Simulation summary

compound & symmetry & system & theory & remark & formation energy [eV/atom] & measured \\
\hline
Zr6AgAu & Pm-3 & - & HSE06 & doubtful: it includes the strain energy of another functional's geometry & -0.16 & - \\
ScZrNO$_{2}$ & Imma & - & LDA & doubtful: it includes the strain energy of another functional's geometry & -2.92 & - \\
CuAlOSe & P4/nmm & - & rev-vdW-DF2 & - & -1.22 & - \\
Ti$_{3}$Co$_{2}$Al$_{3}$ & P$\bar{6}$2m & - & PET-OMat-S (machine-learned potential) & - & -0.46 & - \\
CsAgBr$_{2}$Cl & I4/mmm & - & MACE-MPA-0 (machine-learned potential) & - & -1.13 & - \\
Ga$_{3}$Al$_{2}$P$_{2}$Sb$_{3}$ & I$\bar{4}$m2 & - & MACE-MPA-0 (machine-learned potential) & - & -0.25 & - \\
CaNiSi$_{3}$ & Cmmm & - & PBEsol & - & -0.55 & - \\
Ni4In & Imma & - & HSE06 & doubtful: it includes the strain energy of another functional's geometry & -0.07 & - \\
MnRu & Imma & - & BEEF-vdW & doubtful: it includes the strain energy of another functional's geometry & 0.10 & - \\
L12 TiPd$_{3}$ & Pm$\bar{3}$m & - & RPA@PBEsol & doubtful: it includes the strain energy of another functional's geometry & -0.69 & TiPd3 (P63/mmc): formation enthalpy = -260 kJ/mol \\
Cs2OsCl2Br4 & I4/mmm & - & r2SCAN & - & -1.33 & - \\
BeSnPAs & Cc & - & vdW-DF2 & - & -0.22 & - \\
NbMo3S2Se6 & P-6m2 & - & HSE06+D3(BJ) & doubtful: it includes the strain energy of another functional's geometry & -0.84 & - \\
SrMoNO$_{2}$ & P4/mmm & - & PBEsol & - & -2.00 & - \\
Ta$_{3}$NbW$_{2}$Cu$_{2}$ & Pmm2 & - & optB88-vdW & doubtful: it includes the strain energy of another functional's geometry & 0.05 & - \\
Hf$_{4}$FeZn & P4/mmm & - & MACE-MPA-0 (machine-learned potential) & - & -0.15 & - \\
Sb$_{2}$AgTe$_{4}$ & P3m1 & - & r2SCAN & doubtful: it includes the strain energy of another functional's geometry & 0.06 & - \\
In5GaP3Sb3 & P3m1 & - & HSE06 & doubtful: it includes the strain energy of another functional's geometry & -0.20 & - \\
ordered Zr$_{0.5}$Ti$_{0.5}$N & Cm & - & HSE06 & doubtful: it includes the strain energy of another functional's geometry & -1.78 & - \\
BaSrSn$_{2}$H$_{12}$ & R$\bar{3}$m & - & SevenNet-0 (machine-learned potential) & - & -0.10 & - \\
Zn$_{4}$SbP$_{3}$Cl$_{4}$ & Cm & - & r2SCAN+D3(BJ) & - & -0.77 & - \\
Cr$_{2}$Fe & P$\bar{3}$m1 & - & RPA@PBEsol & doubtful: it includes the strain energy of another functional's geometry & 0.14 & - \\
Ba$_{8}$Cu$_{3}$Au$_{3}$Zn$_{2}$ & Fmm2 & 100% unlike-species pairs, Fmm2 ordering & r2SCAN+SOC & doubtful: it includes the strain energy of another functional's geometry & -0.33 & - \\
Sc$_{2}$MoS & R$\bar{3}$m & - & LDA & - & -0.74 & - \\
Cu$_{2}$InBSe$_{4}$ & Aem2 & - & BLYP+D3(BJ) & doubtful: it includes the strain energy of another functional's geometry & -0.15 & - \\
PtCoAl & P6$_{3}$/mmc & - & MACE-MPA-0 (machine-learned potential) & - & -0.52 & - \\
PbCdSn$_{2}$S$_{4}$ & P2/m & - & PET-OMAD-S (machine-learned potential) & - & -0.49 & - \\
Nb$_{3}$InN & Cmcm & - & SCAN+rVV10 & doubtful: it includes the strain energy of another functional's geometry & -0.61 & - \\
ordered InTe$_{0.25}$S$_{0.75}$ & C2/m & 0% unlike-species pairs, Cm ordering & PBEsol & - & -0.45 & - \\
Pb$_{2}$HgS$_{3}$ & Immm & - & LDA & - & -0.45 & - \\
spinel Y$_{2}$CdS$_{4}$ & - & - & r2SCAN & - & -1.97 & - \\
CrCo3 & Pmmm & - & TM & doubtful & 0.11 & - \\